Computed values

Q: What does DFT (LDA) give for Cu3AsSe3S (#160)?
A: The atomic volume is 19.9 Å^3/atom.

Q: What does hybrid DFT (HSE06) give for ZrMo4 (#166)?
A: The atomic volume is 16.4 Å^3/atom.

Q: What does PET-OMAD-S+D3(BJ) (machine-learned potential) give for ZnCN2 (#122) ([110] axis strained uniaxially by -1.5%)?
A: The atomic volume is 12.5 Å^3/atom.
In experiments on unstrained ZnCN2 (I-42d), the volume is 13.16 Å³/atom (293 K, diffraction).

Task: estimate the PET-MAD-S 1.6 (machine-learned potential) result for In2Ga2Sb3As (P3m1).
Answer: atomic volume 30.4 Å^3/atom

Task: estimate the MEAM (force field) result for Fe3Ni (#194) (remark: not the ground state).
Answer: atomic volume 11.8 Å^3/atom

Q: What does HSE03 give for CaAuC2 (#38)?
A: The atomic volume is 15.3 Å^3/atom.

Task: estimate the hybrid DFT (HSE06) result for Ti2Si5C7 (#160).
Answer: atomic volume 11.0 Å^3/atom

Q: What does DFT (PBEsol) give for In3AlAs2Sb2 (#156) (under 4 GPa)?
A: The atomic volume is 27.9 Å^3/atom.

Q: What does MACE-MPA-0+D3(BJ) (machine-learned potential) give for Ga3AlAs2Sb2 (#25) (+1.6% (100) biaxial strain)?
A: The atomic volume is 26.2 Å^3/atom.

Task: estimate the DFT (r2SCAN) result for In2GaAlP3Sb (#8).
Answer: atomic volume 25.0 Å^3/atom

Task: estimate the WC result for hexagonal LiZnSb (P63mc).
Answer: atomic volume 19.8 Å^3/atom

Task: estimate the DFT (PBEsol) result for RuPdAl2 (P4/mmm).
Answer: atomic volume 13.4 Å^3/atom

Q: What does DFT (PBEsol) give for Lu2PdAg (#123) ([110] axis strained uniaxially by +1.5%)?
A: The atomic volume is 20.6 Å^3/atom.

Task: estimate the hybrid DFT (HSE06) result for NiCo2In3 (#123) (remark: doubtful).
Answer: atomic volume 16.4 Å^3/atom

Q: What does rigid-ion Morse (force field) give for Ca2SiO4 (C2/c)?
A: The atomic volume is 13.3 Å^3/atom.
In experiments on Ca2SiO4 (P21/c), the volume is 14.02 Å³/atom (298 K, diffraction).

Task: estimate the DFT (PBEsol) result for NiCo2Al3 (#123).
Answer: atomic volume 11.4 Å^3/atom

Q: What does AM05 give for Li2GeSe2Te (#44) (-1.5% (001) biaxial strain)?
A: The atomic volume is 25.5 Å^3/atom.

Task: estimate the DFT (LDA) result for NaBaAs (P-6m2).
Answer: atomic volume 29.1 Å^3/atom

Q: What does MACE-MPA-0 (machine-learned potential) give for Ti3C2N (#164)?
A: The atomic volume is 10.0 Å^3/atom.

Q: What does DFT (r2SCAN) give for MnCoF6 (#148) (remark: not the ground state)?
A: The atomic volume is 11.8 Å^3/atom.

Q: What does MACE-MPA-0 (machine-learned potential) give for ordered CdSe0.6Te0.4 (#160) ([0001] axis strained uniaxially by -0.75%)?
A: The atomic volume is 32.7 Å^3/atom.

Q: What does GFN1-xTB (tight binding) give for 3R-WS2 ([11-20] axis strained uniaxially by +0.5%) (remark: doubtful: it relaxed to a cell whose proportions differ from the given one's by over 8%)?
A: The atomic volume is 17.0 Å^3/atom.
In experiments on unstrained WS2 (R3m), the volume is 17.74 Å³/atom (diffraction).

Q: What does r2SCAN+SOC give for Ba2Mn2FeCoP4 (#21) (under 6 GPa)?
A: The atomic volume is 17.0 Å^3/atom.

Q: What does WC give for chalcopyrite AgTlSe2 (I-42d)?
A: The atomic volume is 29.3 Å^3/atom.
Experiment gives AgTlSe2 (P-31m) a volume of 28.01 Å³/atom (diffraction).